Crystal  Space group  System  Method  Remark  Result  experiment
AgCuAl2  R3m  (11-20) surface, 8.6 Å film  PBEsol  -  calculated bandgap 0.00 eV  -
GeO$_{2}$  P6$_{4}$22  -  HSE06+D3(BJ)  -  calculated bandgap 5.16 eV  GeO2 (amorphous): optical gap 5.6 eV (absorption edge, fused glass)
PdAl$_{2}$  Fm-3m  neutral Al-site vacancy, Al-rich case, periodic cell with 48 atoms  r2SCAN  doubtful  ΔE$_{f}$ 2.18 eV  -
alpha-Ga$_{2}$O$_{3}$  -  (0001) surface, 6.7-Å-thick slab  r2SCAN  -  E$_{vac}$ − E$_{CBM}$ 3.57 eV  Ga2O3 (β): electron affinity 4 eV (bulk)
As4 Na4 Sb1 V1  #23  -  PBE  -  electron effective mass 1.31 m_0  -
SrHfRu$_{4}$Si$_{4}$  C2/m  (010) surface, 8.3-Å-thick slab  PBEsol  -  E$_{surf}$ 2.23 J/m²  -
Si$_{3}$Ge$_{2}$Sn  Imm2  -  PBEsol  doubtful: the gap is so narrow that the bands may be crossed or inverted  calculated direct band gap 0.121 eV  -
alpha-cristobalite SiO$_{2}$  P4$_{1}$2$_{1}$2  (001) surface, 5.3-Å-thick slab  LDA  -  calculated direct band gap 3.888 eV  bulk SiO2 (P42/mnm): optical gap 8.75 eV (single crystal, 290 K, optical absorption threshold)